First-principles data

| crystal | space group | case | theory | volume per atom [Å^3/atom] | experimental value |
|---|---|---|---|---|---|
| NiAuBi3 | P21/m, No. 11 | - | GGA-PBEsol | 24.1 | - |
| Tb(CN2)F | Cmcm, No. 63 | - | HSE | 11.9 | - |
| Ca8TiGe7O24 | P-1, No. 2 | spin polarization neglected | r2SCANh | 10.4 | - |
| Na2Zn3 | Immm, No. 71 | - | r²SCAN | 21.4 | - |
| Pt5ZnAl2 | Cmmm, No. 65 | - | r2SCAN+rVV10 | 14.3 | - |
| ScOsB2 | Pnma, No. 62 | - | r2SCAN+rVV10 | 11.2 | - |
| Pt32B | P-43m, No. 215 | spin polarization neglected | r²SCAN | 15.2 | - |
| RbBS2 | R-3c, No. 167 | - | r²SCAN | 27.6 | volume 26.48 Å³/atom (diffraction) |
| TlAl7Si16O40(O2)4 | P1 | - | r2SCAN+rVV10 | 12.3 | - |
| alpha-PbO2-type germania | Pbcn, No. 60 | - | r²SCAN | 9.1 | GeO2 (P42/mnm): volume 9.26 Å³/atom (diffraction) |
| Th2HgPb5 | Pbam, No. 55 | - | r²SCAN | 28.6 | - |
| Hf6N | P-31c, No. 163 | - | r²SCAN | 19.6 | - |